How well do first-principles methods describe Heusler ErPd2Sn?

Lattice constant a: calculated: PBEsol 6.674 Å | measured: 6.692 Å (diffraction); 6.684 Å (powder X-ray diffraction)
Volume: calculated: r²SCAN 18.79 Å³/atom; PBE 19.3 Å³/atom; PBEsol 18.58 Å³/atom; SevenNet-l3i5 (machine-learned potential) 19.33 Å³/atom | measured: 18.67 Å³/atom (diffraction); 18.73 Å³/atom (diffraction)
Band gap: calculated: r²SCAN 0.00 eV; PBEsol+SOC 0.00 eV; WC 0.00 eV; HSE06 0.00 eV; OFR2 0.00 eV; PBEsol 0.00 eV | measured: 0 eV (a metal, no gap)